We ran PBEsol on MgHgTe2 (space group C2/m) and found that its VRH shear modulus G is 10.79 GPa, its Hill Young's modulus E<sub>H</sub> is 27.78 GPa, its ν<sub>VRH</sub> is 0.288, its isotropic aggregate V<sub>P</sub> is 2.285 km/s, its isotropic aggregate V<sub>S</sub> is 1.248 km/s and its Debye temperature from elastic constants is 135.2 K.
When cubic In<sub>2</sub>MnZnF<sub>6</sub> (space group Fm-3m, #225) (+2% biaxial strain in the (110) plane, other dimensions held) is calculated with MACE-MPA-0 (machine-learned potential) (remark: without LO-TO splitting), the highest-frequency Γ mode without LO–TO splitting is 393 cm^-1.
We ran r2SCAN on rhombohedral PtFe<sub>2</sub>Ni (space group R-3m, #166) and found that its density of states N(E) averaged over approximately E<sub>F</sub> ± 0.2 eV is 0.947 states/eV per atom, its average v<sub>F</sub> is 3.422 10⁵ m/s, its degree of spin polarisation around E<sub>F</sub> is -68.58 % and its maximum local spin moment is 3.101 μB.
We ran LDA on cubic HfVW<sub>2</sub> (space group F-43m, #216) (on the lattice of NbVW2) and found that its density of states N(E) averaged over approximately E<sub>F</sub> ± 0.2 eV is 1.089 states/eV per atom and its average v<sub>F</sub> is 5.307 10⁵ m/s.
We ran r2SCAN on trigonal MgZn<sub>3</sub>S<sub>4</sub> (space group P3m1, #156) and found that its average volume per atom is 20.3 A^3/atom.
We ran r2SCAN on orthorhombic Sr<sub>2</sub>Ag<sub>2</sub>AsPO<sub>8</sub> (space group Amm2, #38) (+2% uniaxial strain along [010], other dimensions held) and found that its calculated E<sub>g</sub>^dir is 2.953 eV.
When monoclinic Mg<sub>4</sub>Se<sub>3</sub>Te (space group Cm, #8) is calculated with LMBJ, the calculated band gap is 3.20 eV.
We ran r2SCAN on FeNi3Al4 (space group P4/mmm) and found that its average volume per atom is 11.7 A^3/atom.
We ran r2SCAN on Mg2Zn3O5 (space group I-4m2) (-2% biaxial strain in the (001) plane) and found that its average volume per atom is 11.7 A^3/atom.
We ran HSE06 on Ta4WTi (space group P4/mmm) (remark: doubtful: it includes the strain energy of another functional's geometry) and found that its ΔH<sub>f</sub> is 0.03 eV atom⁻¹.
When orthorhombic Rh<sub>2</sub>CdSn<sub>3</sub> (space group Fmmm, #69) is calculated with PBEsol, the average volume per atom is 20.9 A^3/atom.
We ran LDA on La3AsP (space group C2/m) and found that its calculated band gap is 0.00 eV.
We ran r2SCAN on Sn4GeTe5 (space group R-3m) and found that its bulk modulus B<sub>0</sub> is 45 GPa. When Sn0.8Ge0.2Te (alloy, Fm-3m) is measured, the bulk modulus is 36.89 GPa (diamond-anvil synchrotron X-ray diffraction at room temperature).
When orthorhombic TiMo<sub>2</sub>TaSi<sub>4</sub> (space group Pmm2, #25) (-1.5% uniaxial strain along [010]) is calculated with r2SCAN, the lowest ω<sub>opt</sub>(Γ) (< 0 if imaginary) is 29.32 cm^-1.
We ran HSE12+SOC on tetragonal MgLaAgSi<sub>2</sub> (space group I-4m2, #119) and found that its calculated band gap is 0.00 eV.
When orthorhombic CuScO<sub>2</sub> (copper scandium oxide) (space group Pna2<sub>1</sub>, #33) is calculated with r2SCAN (remark: without LO-TO splitting), the highest-frequency Γ mode without LO–TO splitting is 627 cm^-1.
When V3SnN (space group Pm-3m) is calculated with PET-MAD-S 1.6 (machine-learned potential), the isotropic aggregate V<sub>P</sub> is 6.138 km/s, the isotropic aggregate V<sub>S</sub> is 2.842 km/s and the Debye temperature from elastic constants is 406.8 K.
We ran HSE06 on BaCuIn (space group P-6m2) and found that its bulk modulus B<sub>0</sub> is 33 GPa.
We ran r2SCAN on BaY2O3 (space group C2/m) and found that its bulk modulus B<sub>0</sub> is 96 GPa.
We ran DD-r²SCANH on trigonal GaAl<sub>3</sub>N<sub>4</sub> (space group P3m1, #156) and found that its calculated E<sub>g</sub>^dir is 5.474 eV. As measured, Al0.75Ga0.25N (alloy, wurtzite, P63mc) has a band gap of 5.25 eV (film, 300 K, deep-UV photoluminescence).
We ran r²SCAN+D3(BJ) on rhombohedral ZrSn<sub>2</sub>S<sub>6</sub> (space group R-3, #148) (on the lattice of ZrSn2Se6) and found that its average nearest-neighbor distance ⟨d<sub>NN</sub>⟩ is 2.607 angstrom and its mean distance between the sulfur site and the 3 closest atoms is 2.614 angstrom.
When orthorhombic Sr<sub>2</sub>Ag (space group Pnnm, #58) (at 4 GPa) is calculated with LDA, the density of states N(E) averaged over approximately E<sub>F</sub> ± 0.2 eV is 0.738 states/eV per atom.
We ran BEEF-vdW on tetragonal KSr<sub>3</sub>Zn<sub>2</sub> (space group P4mm, #99) and found that its density of states N(E) averaged over approximately E<sub>F</sub> ± 0.2 eV is 0.980 states/eV per atom.
When hexagonal VIrCo (space group P6<sub>3</sub>/mmc, #194) (-1.5% biaxial strain in the (0001) plane) is calculated with r2SCAN, the a is 3.978 angstrom, the unit-cell parameter c is 5.269 angstrom, the calculated density is 13.89 g/cm^3, the average nearest-neighbor distance ⟨d<sub>NN</sub>⟩ is 2.409 angstrom, the shortest V–neighbor distance in the first coordination shell is 2.297 angstrom and the longest V bond length in the first coordination shell is 2.648 angstrom.
When Ca2AlGaTa2O10 (space group C2) is calculated with PBEsol, the low-frequency dielectric constant is 32.0.
When rock-salt lead(II) telluride (+1.2% uniaxial strain along [111]) is calculated with SevenNet-0 (machine-learned potential), the lowest ω<sub>opt</sub>(Γ) (< 0 if imaginary) is 45.63 cm^-1.
We ran PBEsol on NbHf5C6 (space group P-3m1) and found that its average volume per atom is 12.0 A^3/atom.
When TaTi4C5 (space group I4/m) is calculated with PBEsol, the calculated band gap is 0.00 eV.
When MgLaNi2P2 (space group P-3m1) is calculated with LDA, the ΔH<sub>f</sub> is -0.97 eV atom⁻¹.
We ran r2SCAN on orthorhombic CaMgS<sub>2</sub> (space group Cmcm, #63) and found that its E − E(R-3m) is 67.83 meV/atom.
When trigonal CsNaZn<sub>2</sub>P<sub>2</sub> (space group P-3m1, #164) is calculated with r2SCAN, the average volume per atom is 23.8 A^3/atom.
We ran PBEsol on orthorhombic SrYAgTe<sub>3</sub> (space group Cmcm, #63) and found that its average volume per atom is 29.5 A^3/atom.